First-principles data

- Na2Ti2Sb2O (I4/mmm): revPBE+D3 E_f -1.1 eV/atom
- triclinic CuWO4: PBE0 E_f -1.7 eV/atom; vs experiment: formation enthalpy = -1105 kJ/mol, or -1.9088 eV/atom (298 K)
- K2O2 (Cmce): r2SCAN E_f -1.2 eV/atom; vs experiment: formation enthalpy = -496 kJ/mol (298 K)
- CsCuZrS3 (Cmcm): PBE+D3 E_f -1.3 eV/atom
- D03-ordered Fe3Al: rVV10 E_f -0.2 eV/atom; vs experiment: formation enthalpy = -78 kJ/mol (assessed experimental data)
- zircon-type YAsO4: SCAN E_f -2.6 eV/atom
- TeCl4 (C2/c): PET-OMATPES (a learned potential that was trained on r2SCAN), at its own relaxed structure and not DFT's E_f -0.7 eV/atom; vs experiment: formation enthalpy = -326.4 kJ/mol (298 K)
- fluorite-type SrF2: PET-MAD (a learned potential that was trained on r2SCAN), at its own relaxed structure and not DFT's E_f -4.3 eV/atom; vs experiment: formation enthalpy = -289 kcal/mol (298 K)
- TaCl3 (C2/m): vdW-DF2 E_f -1.4 eV/atom; vs experiment: TaCl3 (phase not stated): formation enthalpy = -540 kJ/mol
- YbAgGe (P-62m): PBE E_f -0.5 eV/atom
- CrF3 (R-3c): r2SCAN E_f -3.1 eV/atom; vs experiment: formation enthalpy = -1173 kJ/mol (298 K)
- SrBi2O6 (P-31m): PBE+D3 E_f -1.4 eV/atom
- Ba2SmInTe5 (Cmc2_1): PBEsol E_f -1.3 eV/atom
- CoPS3 (C2/m): PBEsol E_f -0.3 eV/atom
- Heusler Co2TiSn (Fm-3m): HSEsol E_f -0.5 eV/atom; vs experiment: formation enthalpy = -154 kJ/mol, or -0.398 eV/atom (powder, 298 K, high-temperature direct synthesis calorimetry)
- zinc-blende BP (F-43m): rev-vdW-DF2 E_f -0.4 eV/atom; vs experiment: formation enthalpy = -29 kcal/mol (cubic, 295 K, from violet phosphorus)
- SiI4 (Pa-3): PBE E_f -0.4 eV/atom; vs experiment: formation enthalpy = -45.3 kcal/mol (298 K)
- gaspéite (NiCO3): PBE0 E_f -1.5 eV/atom; vs experiment: formation enthalpy = -689 kJ/mol (rhomb, 298 K)
- Y2Fe14B (P4_2/mnm): B3LYP E_f -0.1 eV/atom
- corundum-type Ti2O3 (R-3c): BEEF-vdW E_f -2.9 eV/atom; vs experiment: formation enthalpy = -1519.8 kJ/mol (298 K)
- Cu2MgSiS4 (Pmn2_1): revPBE+D3 E_f -0.7 eV/atom
- AuBe5-type ZrNi5: vdW-DF3-opt2 E_f -0.3 eV/atom; vs experiment: formation enthalpy = -210 kJ/mol
- trigonal SbI3: LDA E_f -0.3 eV/atom; vs experiment: formation enthalpy = -95.4 kJ/mol (298 K)
- α-MnAs (P6_3/mmc): MS2 E_f -0.3 eV/atom; vs experiment: formation enthalpy = -57.3 kJ/mol (kaneite, single crystal, 298.15 K)
- alpha-Zn3P2 (P4_2/nmc): rVV10 E_f -0.2 eV/atom; vs experiment: formation enthalpy = -160 kJ/mol (298 K, thermochemical tables)
- alpha-ThC2 (C2/c): HSEsol E_f -0.3 eV/atom; vs experiment: formation enthalpy = -122.2 kJ/mol (monoclinic, 298 K)
- KCu4AsS4 (P21): r2SCAN E_f -0.5 eV/atom
- Gd2CuO4 (I4/mmm): PBE E_f -2.6 eV/atom
- rock-salt BaTe: AM05 E_f -1.8 eV/atom; vs experiment: formation enthalpy = -269.6 kJ/mol
- V2GeC (P63/mmc): revPBE E_f -0.5 eV/atom
- Na6Si3OS8 (P2_1/c): B3LYP E_f -1.4 eV/atom
- full-Heusler Ni2VSn: PBE E_f -0.1 eV/atom